Simulation summary

- Ti2InN in P63/mmc, Mg substituting for In, 1 in 8: r2SCAN+D3(BJ) DOS within ~0.4 eV of E<sub>F</sub> 0.481 states/eV per atom
- In3P2As in P63mc, neutral P-on-As antisite, 36-atom cell, from the pure elements: PET-OMat-S (machine-learned potential) formation energy -0.04 eV
- cubic BaSi<sub>2</sub>, neutral silicon vacancy, supercell size: 48 atoms, chemical potential limit: Ba-rich: MS1 (remark: doubtful: it includes the strain energy of another functional's geometry) formation energy 0.58 eV
- Zr2Co2Sn in Cmmm, (100) surface, 7.7 Å film: GGA-PBEsol surface energy per unit area 1.93 J m⁻²
- BaSr<sub>3</sub>Pt<sub>4</sub>Te<sub>4</sub> in No. 12: HSE E<sub>form</sub> -1.29 eV per atom
- Pd2Zn3 in R-3m, Hg substituting for Zn (next to 6 Pd and 8 Zn), 1 in 21: HSE (remark: doubtful) DOS within ~0.4 eV of E<sub>F</sub> 0.185 states/eV per atom
- Ir<sub>2</sub>S<sub>3</sub> in No. 60: r²SCAN length of lattice vector a 8.501 Å, unit cell dimension b 6.027 Å, c-axis lattice parameter 6.167 Å
- Rb2KPdF6 in I4/m, neutral F vacancy (2-fold site), 30-atom cell: r²SCAN maximum host-atom displacement 0.638 Å
- YLuO<sub>3</sub> in No. 148, (0001) face, 19.8 Å slab: r²SCAN EA 0.76 eV
- AgC4N3 in Ima2, sheet, 2 layers: r2SCAN+D4 VBM depth below vacuum 6.14 eV
- RuRhAlSi in No. 216, (110) face, 4.2 Å slab: r²SCAN vacuum work function 4.82 eV
- RbLaS₂ in R3̄m, no. 166, neutral V(La) center, 28-atom supercell: r2SCAN0 theoretical largest energy gap near the Fermi level 2.927 eV, theoretical gap between the highest occupied and lowest unoccupied levels 1.362 eV, total spin moment per cell 3 Bohr magnetons, highest spin magnetic moment among all atomic sites 0.302 Bohr magnetons [measured: RbLaS2 (R-3m): band gap 3.84 eV (doped, band edge in photoluminescence excitation)]